PBEsol predicts that Mn3AlC (Pm-3m) (nonmagnetic calculation) has a lattice constant a of 3.738 Å, a density of 6.481 g/cm³ and a mean distance to the nearest neighbour of 2.024 Å. When Mn3AlC (cubic, fcc metal sublattice with interstitial C, Pm-3m) is measured, a = 3.87 Å.
PBE gives CaZrIr6Si4 (P6/mmm) (at 9 GPa) a lattice constant a of 5.417 Å, a lattice constant c of 7.346 Å, a density of 12.43 g/cm³, a mean distance to the nearest neighbour of 2.521 Å, a shortest distance from Si to its first shell of neighbours of 2.391 Å and a longest distance from Si to its first shell of neighbours of 2.433 Å.
PBE+U predicts that SrCo4InO7 (Cmc21) has a lattice constant a of 6.311 Å, a lattice constant b of 10.71 Å and a lattice constant c of 10.21 Å.
PBE predicts that CaCuOS (Pmmm) has a lattice constant a of 3.695 Å, a lattice constant b of 4.061 Å, a lattice constant c of 4.474 Å, a density of 3.752 g/cm³ and a mean distance to the nearest neighbour of 2.261 Å.
PBEsol gives lanthanum borate (Pnma) (at 6 GPa) a lattice constant a of 5.607 Å, a lattice constant b of 5.031 Å, a lattice constant c of 8.161 Å, a density of 5.705 g/cm³, a mean distance to the nearest neighbour of 1.577 Å and a shortest distance from B to its first shell of neighbours of 1.369 Å. Experimentally, LaBO3 (Pnma) has a = 5.874, b = 5.109, c = 8.258 Å (296 K, diffraction, on the paper's own axes). Experimentally, LaBO3 (high-temperature monoclinic, P21/m) at ambient pressure has a density of 5.12 g/cm³ (X-ray density).
PBEsol predicts that ZrNb3 (Cmmm) (-1.2% biaxial strain in the (001) plane) has a lattice constant a of 3.258 Å, a lattice constant b of 4.722 Å, a lattice constant c of 9.551 Å, a density of 8.362 g/cm³, a mean distance to the nearest neighbour of 2.803 Å and a shortest distance from Zr to its first shell of neighbours of 2.868 Å.
PBEsol gives CrMoN2 (Cm) (biaxial ε∥ = -1.2%, (100) plane) a lattice constant a of 9.721 Å, a lattice constant b of 5.464 Å, a lattice constant c of 5.308 Å, a density of 8.292 g/cm³ and a strain normal to the (100) plane of 1.223 %.
PBE gives Ti2VMoN4 (Cm) (biaxial ε∥ = +2.4%, (010) plane) a lattice constant a of 10.22 Å, a lattice constant b of 2.919 Å, a lattice constant c of 5.409 Å, a density of 6.267 g/cm³, a mean distance to the nearest neighbour of 2.048 Å and a shortest distance from V to its first shell of neighbours of 2.017 Å.
PBEsol gives V6PN2 (P-31m) a lattice constant a of 5.147 Å, a lattice constant c of 4.559 Å, a density of 5.789 g/cm³, a mean distance to the nearest neighbour of 2.007 Å, a shortest distance from N to its first shell of neighbours of 1.979 Å and a longest distance from N to its first shell of neighbours of 1.979 Å.
PBEsol predicts that InAg7O4 (C2/m) has a lattice constant a of 7.270 Å, a lattice constant b of 6.254 Å, a lattice constant c of 9.605 Å, a density of 7.316 g/cm³, a mean distance to the nearest neighbour of 2.079 Å and a β of the conventional cell of 103.9 °.
LDA gives Li2Cl3 (R-3c) a lattice constant a of 6.296 Å, a lattice constant c of 15.14 Å, a density of 2.304 g/cm³ and a mean distance to the nearest neighbour of 2.371 Å.
PBE gives bismuth oxyselenide (I4/mmm) (at 1.5 GPa) a lattice constant a of 3.907 Å, a lattice constant c of 12.29 Å, a density of 9.362 g/cm³, a mean distance to the nearest neighbour of 2.526 Å, a shortest distance from Se to its first shell of neighbours of 3.295 Å and a longest distance from Se to its first shell of neighbours of 3.907 Å. As measured, Bi2O2Se (I4/mmm) at ambient pressure has a = 3.891, c = 12.21 Å (quoted from Boller 1973).